Computed values

According to PET-MAD-S 1.6 (machine-learned potential), scandium zirconium nitride (ScZr₄N₅) (I4/m) has an elastic constant C44 of 115.3 GPa, a Poisson's ratio (Hill average) of 0.229, a longitudinal speed of sound in a polycrystal of 7.830 km/s, a transverse speed of sound in a polycrystal of 4.644 km/s and an elastic Debye temperature of 669.5 K.
According to PET-OMat-S (machine-learned potential), calcium nickel silicide (CaNiSi₃) (I4mm) has an elastic constant C44 of 59.09 GPa, a Poisson's ratio (Hill average) of 0.288, a longitudinal speed of sound in a polycrystal of 6.465 km/s, a transverse speed of sound in a polycrystal of 3.530 km/s and an elastic Debye temperature of 463.2 K.
At the MACE-MPA-0 (machine-learned potential) level, intermetallic Ba₃Sn₈Bi (P3m1) shows an elastic constant C44 of 10.95 GPa and a Poisson's ratio (Hill average) of 0.380.
According to MACE-MPA-0 (machine-learned potential), La₂Y₂Sb₃Bi (I4/mmm) has an elastic constant C44 of 20.96 GPa, a highest zone-centre vibration of the computed cell of 148.3 cm⁻¹, an energy of mixing from La4Sb3Bi and Y4Sb3Bi in the I4/mmm structure of 27.44 meV/atom, a Poisson's ratio (Hill average) of 0.250, a longitudinal speed of sound in a polycrystal of 3.814 km/s and a transverse speed of sound in a polycrystal of 2.202 km/s.
At the PET-OMat-S (machine-learned potential) level, intermetallic Pd₃Ni₄ (R3m) shows an elastic constant C44 of 61.91 GPa, a Poisson's ratio (Hill average) of 0.333, a longitudinal speed of sound in a polycrystal of 5.185 km/s, a transverse speed of sound in a polycrystal of 2.596 km/s and an elastic Debye temperature of 369.5 K.
At the PET-OMAD-S (machine-learned potential) level, intermetallic TiAg₃Zn₁₂ (P4/mmm) shows an elastic constant C44 of 52.10 GPa and a Poisson's ratio (Hill average) of 0.305.
At the EAM (force field) level, intermetallic Fe₂PtNi (R3̄m) shows an elastic constant C44 of 39.51 GPa, a Poisson's ratio (Hill average) of 0.377, a longitudinal speed of sound in a polycrystal of 4.125 km/s, a transverse speed of sound in a polycrystal of 1.835 km/s and an elastic Debye temperature of 269.5 K.
According to MACE-MPA-0 (machine-learned potential), strontium manganese palladium arsenide (SrMnPdAs₂) (I4̄m2) (remark: doubtful: it relaxed to a cell whose proportions differ from the given one's by over 8%) has an elastic constant C44 of 20.49 GPa, a Poisson's ratio (Hill average) of 0.327, a longitudinal speed of sound in a polycrystal of 3.611 km/s, a transverse speed of sound in a polycrystal of 1.830 km/s and an elastic Debye temperature of 220.8 K.
According to PET-MAD-S 1.6 (machine-learned potential), Ra₂TeH₂ (I4/mmm) has an elastic constant C44 of 9.27 GPa, a Poisson's ratio (Hill average) of 0.326, a longitudinal speed of sound in a polycrystal of 2.676 km/s, a transverse speed of sound in a polycrystal of 1.361 km/s and an elastic Debye temperature of 144.9 K.
According to PET-OMat-S (machine-learned potential), lanthanum platinum aluminum silicide (La₂PtAl₆Si₄) (R3̄m) has an elastic constant C44 of 37.26 GPa, a Poisson's ratio (Hill average) of 0.311, a longitudinal speed of sound in a polycrystal of 5.306 km/s, a transverse speed of sound in a polycrystal of 2.779 km/s and an elastic Debye temperature of 336.4 K.
At the PBEsol level, chalcopyrite silver gallium telluride shows an elastic constant C44 of 24.92 GPa, a Poisson's ratio (Hill average) of 0.336, a longitudinal speed of sound in a polycrystal of 3.521 km/s, a transverse speed of sound in a polycrystal of 1.749 km/s and an elastic Debye temperature of 188.6 K. When AgGaTe2 (I-42d) is measured, the longitudinal speed of sound is 2.99 km/s and the Debye temperature is 212 K (chalcopyrite).
At the r2SCAN level, cesium chromium selenide (CsCrSe₂) (R3m) shows an elastic constant C44 of 25.13 GPa, a largest spin moment on one atom of 3.157 μB, a Poisson's ratio (Hill average) of 0.247, a longitudinal speed of sound in a polycrystal of 3.959 km/s, a transverse speed of sound in a polycrystal of 2.295 km/s and an elastic Debye temperature of 254.6 K.